According to r2SCAN meta-GGA, trigonal MgSrSbH (P3m1) has a volume per atom of 24 Å3/atom.

At the r2SCAN+rVV10 level, Pd2In3 (P-3m1) shows a formation energy of -0.6 eV per atom. Experimentally, it has a formation enthalpy of -276.2 kJ/mol (powder, 320 K, liquid-tin solution calorimetry).

According to r2SCAN, for the best-conducting or the mean polarisation, CaZnAl (Imma) has a first plasmon energy Ep (best-conducting or mean polarisation) of 12.86 eV.

According to vdW-DF3-opt2, rhombohedral Ag2I3Br4 (R-3m) has a formation energy of -0.2 eV per atom.

According to r2SCAN meta-GGA, tetragonal IrLi2H2 (I4/mmm) has a magnetic moment of 0.0 μB per atom.

According to r2SCAN meta-GGA, cubic sodium thiophosphate (Na3PS4) (I-43m) has an electronic dielectric constant of 3.91, a lowest optical phonon frequency at Γ of 73 cm-1, a highest zone-centre vibrational frequency including the LO shift of 557 cm-1 and a mean wavenumber of the polar vibrational modes of 83 cm-1.

According to r2SCAN meta-GGA, tetragonal Cd4KP3 (P4/mmm) has a formation energy of -0.3 eV per atom.

At the r2SCAN meta-GGA level, rhombohedral CrInTl2I6 (R-3) shows an electron effective mass in the lightest direction of 1.21 m₀, an effective electron mass mn* in the direction of largest mass of 17.3 m₀, a DOS effective mass of electrons mde of 3.73 m₀, a vertical energy gap from the conduction band edge to the next band up of 0.28 eV, a minimum interband spacing to the next-higher band over near-edge electron states of 0.04 eV and a smallest principal effective mass of holes of 0.80 m₀.

At the r2SCAN+rVV10, for the best-conducting or the mean polarisation level, tetragonal Nb2Se (P4/nmm) shows a first plasmon energy Ep (best-conducting or mean polarisation) of 21.50 eV.

At the r2SCAN+rVV10 level, cubic InTlRb2Br6 (Fm-3m) shows a me* of 0.31 m₀.

At the r2SCAN meta-GGA level, LiPd2H2 (I4/mmm) shows a computed Eg of 0.0 eV.

According to DFT (PBEsol), cubic IrGdLiH6 (F-43m) has a ΔE(f → empty bands) in the Hubbard-I limit of 9.3 eV.